r2SCANh gives anatase titanium(IV) oxide (remark: the highest polar mode's) a zone-centre transverse optical phonon frequency of 431 1/cm. B3LYP predicts that BaLa2ZnO5 in I4/mcm has a static dielectric constant κ of 40. In the lab, BaLa2ZnO5 (I4/mcm) shows a static permittivity of 20.3 (ceramic, at microwave frequency). r2SCANh predicts that kyawthuite (bismuth antimonate) in C2/c has a highest Γ-point phonon frequency including LO-TO splitting of 800 1/cm. r2SCANh predicts that L21 Ni2HfAl has a spin contribution to the Ni magnetic moment of 0.00 Bohr magnetons. r2SCAN+rVV10 with independent particles and HSE06's gap, at 589 nm gives CsCl-type CsI in Pm-3m (on the r2SCAN+rVV10 structure) a refractive index of 1.88 and a birefringence of 0.000. In experiments on it, the refractive index is 1.8 (298 K, Tl-activated). BEEF-vdW gives rubidium chlorate in R3m (remark: without LO-TO splitting) a top zone-centre optical mode of 886 1/cm. r2SCAN+rVV10 gives alpha-manganese(II) molybdate in C2/m an E_form of -2.1 eV per atom. In the lab, it shows a formation enthalpy of -2.058 eV/atom (298 K, solution calorimetry). rev-vdW-DF2 gives CeCoIn5 in P4/mmm a cell volume per atom of 23 Å3/atom. In the lab, CeCoIn5 (P4/mmm) shows a volume of 22.80 Å³/atom (diffraction). r²SCAN predicts that B1 sodium fluoride has a cell volume per atom of 12 Å3/atom. As measured, it has a volume of 12.44 Å³/atom (303 K, diffraction). r2SCAN0 gives zinc-blende AlAs in F-43m a highest Γ-point phonon frequency including LO-TO splitting of 412 1/cm and a wavenumber of the LO mode at the zone centre of 412 1/cm. Experiment gives AlAs (F-43m) a zone-centre LO phonon of 402 cm⁻¹ (300 K). GGA-PBEsol predicts that δ-aluminium oxide hydroxide in Pmn2_1 has a cell volume per atom of 7 Å3/atom. As measured, it has a volume of 7.05 Å³/atom (diffraction). revPBE+D3 predicts that chalcopyrite copper iron disulfide (remark: D3 may have made this false) has an E_form of -0.4 eV per atom. As measured, it has a formation enthalpy of -181 kJ/mol (tetragonal).